DFT results

chalcopyrite CuAlS₂ by HSE06 → theoretical lowest direct band-gap energy E_dir 3.210 eV; vs expt.: band gap 3.49 eV (300 K, optical)
CsAgC₂ (space group P4/mmm, No. 123) by QSGW → theoretical lowest direct band-gap energy E_dir 5.335 eV
scheelite CaWO₄, -3% uniaxial strain along [001] by DD-RSH-CAM → theoretical lowest direct band-gap energy E_dir 7.454 eV
Ga₂AlP₂Sb (space group Cm, No. 8), on the lattice of Ga2AlP2As by evGW@r²SCAN → theoretical lowest direct band-gap energy E_dir 1.547 eV